Simulation summary

| Compound | Space group | Case | Method | Remark | Result | lab value |
|---|---|---|---|---|---|---|
| scotlandite (PbSO3) | - | - | LAK | - | electron band mass 0.69 m_e | - |
| InCo4NiSe8 | F-43m | - | PET-OMat-S (machine-learned potential) | without LO-TO splitting | highest phonon wavenumber at q = 0 (without LO–TO splitting) 272 cm-1 | - |
| K1 Np2 Te6 | Immm | +3% (001) biaxial strain, out-of-plane dimension fixed | vdW-DF2 | - | average DOS within approximately ±0.2 eV of the Fermi level 0.758 states/eV per atom; electron spin polarization in an energy window around EF 75.70 % | - |
| Ni1 Se6 Ta2 | C2/m | - | r²SCAN+rVV10 | - | theoretical energy band gap 0.0 eV | - |
| Fe4 Mn1 Ti1 | F-43m | under +3.38% shear between [001] and [110] | GGA-PBEsol | - | total magnetic moment per atom 1.6 μB/atom | - |
| Fe1 La2 Li1 O6 | R-3 | -0.75% strain applied along the [0001] axis | HISS | not the ground state | total magnetic moment per atom 0.3 μB/atom | - |
| F6 Se1 | Im-3m | P = 6 GPa | DD-r²SCANH | - | theoretical energy band gap 11.2 eV | - |
| Pt2 Sn4 Zn1 | R-3m | - | PET-OMAD-S (machine-learned potential) | without LO-TO splitting | highest phonon wavenumber at q = 0 (without LO–TO splitting) 221 cm-1 | - |
| O4 Sc1 Ta1 | I41/a | P = 20 GPa | GGA-PBEsol | doubtful | harmonic mean of the directional hole effective masses 1.248 m_e | - |
| Co2 Fe3 Mn1 Ni2 | Amm2 | P = 15 GPa | optPBE-vdW | - | average DOS within approximately ±0.2 eV of the Fermi level 1.162 states/eV per atom; electron spin polarization in an energy window around EF 24.23 %; maximum site-projected spin moment 2.057 μ_B | - |
| Ag1 Bi2 Cu1 O2 S2 | P-4m2 | - | rev-vdW-DF2 | - | V/N 17 A^3/atom | - |
| Bi2Se3 | P-421c | - | r²SCAN | - | crystal density 6.448 g/cm^3; mean distance to the closest neighbouring atom 2.768 Å; unit cell dimension a 9.683 Å; c-axis length 7.195 Å; first-shell ⟨d⟩ at the Se site 2.857 Å | Bi2Se3 (hexagonal, R-3m): density 7.5 g/cm³ (298 K) |
| Hf3 N6 Ta2 W1 | P3m1 | +3% strain along [11-20], no Poisson relaxation | DFT-LDA | - | average DOS within approximately ±0.4 eV of the Fermi level 0.345 states/eV per atom | - |
| C1 Si1 Ti1 V1 | P-3m1 | -1.6% strain applied along the [0001] axis | r²SCAN | - | unit cell dimension a 3.011 Å; c-axis length 12.15 Å; crystal density 4.834 g/cm^3; mean distance to the closest neighbouring atom 2.186 Å; shortest V–neighbor distance in the first coordination shell 2.041 Å; maximum first-shell bond length around vanadium 2.041 Å | - |
| S2 Si1 | P42/nmc | - | DFT-LDA | - | G_VRH 22.44 GPa; E_Hill 56.94 GPa; C11 194.7 GPa; C12 -6.64 GPa; C13 13.32 GPa | - |
| Cr5 Cu1 Se8 | F-43m | - | PBEsol+SOC | - | average DOS within approximately ±0.4 eV of the Fermi level 0.304 states/eV per atom; maximum site-projected spin moment 3.300 μ_B; maximum magnitude of the site-projected orbital moment 0.011 μ_B | - |
| As2 Ba2 Mn1 N1 Ni1 | P1 | collinear up-up-down state | GGA-PBEsol | - | theoretical energy band gap 0.0 eV | - |
| Au8Mg3 | C2/m | - | GGA-PBEsol | - | Debye characteristic temperature from elastic data 213.0 K | - |
| IrPtPd4Au2 | I4/mmm | - | PET-OMat-S (machine-learned potential) | without LO-TO splitting | highest phonon wavenumber at q = 0 (without LO–TO splitting) 190 cm-1 | - |
| Ca1 O8 Se2 Tl2 | R-3m | same cell size and shape as SrTl2Se2O8 | LAK | - | harmonic mean of the directional hole effective masses 2.080 m_e | - |
| Mo1 Re2 Te8 W1 | Imm2 | - | DFT-LDA | doubtful: the average over energy may be far from the value at the Fermi level itself, and can even change the other way | average DOS within approximately ±0.4 eV of the Fermi level 0.549 states/eV per atom | - |
| SnZn5S3TeSe2 | Cm | - | PET-OMat-S (machine-learned potential) | - | formation energy from the elements -0.5 eV atom⁻¹ | - |
| MnSnS4 | P2/m | spins ferromagnetic | BEEF-vdW | - | average DOS within approximately ±0.4 eV of the Fermi level 0.179 states/eV per atom; electron spin polarization in an energy window around EF -0.78 %; maximum site-projected spin moment 3.000 μ_B | - |
| Au2 La1 Li2 | I4/mmm | - | GGA-PBEsol | - | average DOS within approximately ±0.2 eV of the Fermi level 0.478 states/eV per atom | - |
| delta-MoN | P63mc | P = 15 GPa | r²SCAN | - | V/N 10 A^3/atom | MoN (P63mc) at ambient pressure: volume 10.01 Å³/atom (diffraction) |
| C6H16O4P2 | P-1 | - | DD-RSH-CAM | - | theoretical energy band gap 6.5 eV | - |
| Pt1 Se1 Tl1 | C2/m | - | PET-OMat-S (machine-learned potential) | - | lowest q = 0 optical phonon frequency ν_opt (minus sign if imaginary) 46.99 cm-1 | - |
| Fe1 Mo4 Ti5 | P4/mmm | - | SevenNet-l3i5 (machine-learned potential) | without LO-TO splitting | highest phonon wavenumber at q = 0 (without LO–TO splitting) 274 cm-1 | - |
| Al2 Mg1 O6 Ti1 | P-3m1 | - | GGA-PBEsol | - | V/N 11 A^3/atom | - |
| Mg2SnTe4 | I-42m | - | optPBE-vdW | - | formation energy from the elements -0.6 eV atom⁻¹ | - |
| Au5 Pb1 Zn4 | P4/mmm | - | LAK | - | theoretical energy band gap 0.0 eV | - |
| Cu3 Nb1 | Pm-3m | - | DFT-LDA | - | theoretical energy band gap 0.0 eV | - |